First-principles data

Q: What does DFT (LDA) give for Pt4GeV (space group P-6m2, hexagonal) (-2.4% biaxial strain in the (0001) plane)?
A: The total magnetic moment per atom is 0.16 μB/atom.

Q: What does DFT-PBE give for Co2Pt2GaGe (space group P-6m2, hexagonal)?
A: The total magnetic moment per atom is 0.40 μB/atom.

Q: What does SCAN give for Ti3Co3GeSi2 (space group P-62m, hexagonal)?
A: The total magnetic moment per atom is 0.15 μB/atom.

Task: estimate the DFT-PBE result for Sr2RuNbO6 (space group P4/mmm, tetragonal).
Answer: total magnetic moment per atom 0.12 μB/atom

Task: estimate the r2SCAN+D3(BJ) result for NdAuPb (space group P-3m1, trigonal).
Answer: total magnetic moment per atom 1.34 μB/atom

Task: estimate the PBE+U result for RbK2CrF6 (space group Fm-3m, cubic).
Answer: total magnetic moment per atom 0.30 μB/atom

Q: What does DFT (LDA) give for Mn2Co4GeSb (space group R-3m, rhombohedral) (-2% biaxial strain in the (0001) plane)?
A: The total magnetic moment per atom is 1.22 μB/atom.

Q: What does PBE+U give for IrCoPt2O6 (space group Cmmm)?
A: The total magnetic moment per atom is 0.34 μB/atom.

Task: estimate the DFT (LDA) result for CoSn (space group Pm-3m, cubic).
Answer: total magnetic moment per atom 0.20 μB/atom

Q: What does vdW-DF-cx give for corundum-type V2O3 (space group R-3c, rhombohedral)?
A: The total magnetic moment per atom is 0.00 μB/atom.

Task: estimate the PBE+U result for K2FeSi2O6 (space group C2221).
Answer: total magnetic moment per atom 0.36 μB/atom

Q: What does revPBE give for bcc Fe (space group Im-3m, cubic)?
A: The total magnetic moment per atom is 2.09 μB/atom.
Experimentally, it has a saturation moment per atom of 2.219 μB (bcc, extrapolated to 0 K).

Q: What does PBE+U give for CaMn3O7 (space group R-3, rhombohedral)?
A: The total magnetic moment per atom is 0.82 μB/atom.

Q: What does DFT-PBEsol give for Cs6NiCdO2 (space group P-6m2, hexagonal) (-1.5% biaxial strain in the (10-10) plane, other dimensions held)?
A: The total magnetic moment per atom is 0.10 μB/atom.

Task: estimate the PBE+U result for ε-Ag2V4O11 (space group C2/m).
Answer: total magnetic moment per atom 0.00 μB/atom

Task: estimate the DFT-PBE result for VNbSe4 (space group Cmmm).
Answer: total magnetic moment per atom 0.10 μB/atom

Task: estimate the revPBE result for γ′-Fe3PdN (on the lattice of Fe3NiN).
Answer: total magnetic moment per atom 1.63 μB/atom

Task: estimate the PBE+rVV10L result for FePtCo (space group Imm2, orthorhombic).
Answer: total magnetic moment per atom 1.63 μB/atom

Q: What does vdW-DF2 give for a two-dimensional crystal of CdNi2Cl6 (on the lattice of MnNi2Cl6)?
A: The total magnetic moment per atom is 0.44 μB/atom.

Q: What does DFT (LDA) give for Cu3Au-type Pd3Mn?
A: The total magnetic moment per atom is 1.11 μB/atom.

Q: What does WC give for CoFe (space group R-3m, rhombohedral)?
A: The total magnetic moment per atom is 2.07 μB/atom.
Experimentally, CoFe (Pm-3m) has a saturation moment per atom of 2.4 μB (nearly complete atomic order).

Q: What does BLYP give for Pd2CoAl (space group P3m1) (at 2.5 GPa)?
A: The total magnetic moment per atom is 0.33 μB/atom.

Q: What does PBE+U give for Mn2Ni2OF6 (space group Fd-3m, cubic)?
A: The total magnetic moment per atom is 0.00 μB/atom.

Q: What does AM05 give for a two-dimensional crystal of MgCuCl4?
A: The total magnetic moment per atom is 0.17 μB/atom.

Q: What does DFT-PBEsol give for LiCo4PBi2 (space group P4/mmm, tetragonal) (remark: doubtful)?
A: The total magnetic moment per atom is 0.05 μB/atom.

Q: What does DFT (LDA) give for RuMn (space group Pm-3m, cubic)?
A: The total magnetic moment per atom is 1.51 μB/atom.

Q: What does DFT (LDA) give for Fe2Si (space group P63/mmc) (at 6 GPa)?
A: The total magnetic moment per atom is 0.68 μB/atom.

Q: What does DFT (LDA) give for Cr2SiO4 (space group Fddd, orthorhombic) (-1.5% uniaxial strain along [001])?
A: The total magnetic moment per atom is 0.00 μB/atom.

Q: What does rSCAN give for a two-dimensional crystal of NiSnO2Cl2 (+0.75% uniaxial strain along a shortest lattice vector)?
A: The total magnetic moment per atom is 0.33 μB/atom.

Task: estimate the DFT-PBEsol result for Cs2VCl3Br3 (space group R3m, rhombohedral) (at 3 GPa).
Answer: total magnetic moment per atom 0.11 μB/atom

Q: What does DFT-PBEsol give for FeCo2Si (space group Fm-3m)?
A: The total magnetic moment per atom is 1.33 μB/atom.
Experimentally, it has a saturation moment per atom of 1.482 μB (powder, 4.2 K, SQUID magnetometry).

Q: What does SCAN give for Co2Ge (space group Pnma, orthorhombic)?
A: The total magnetic moment per atom is 0.54 μB/atom.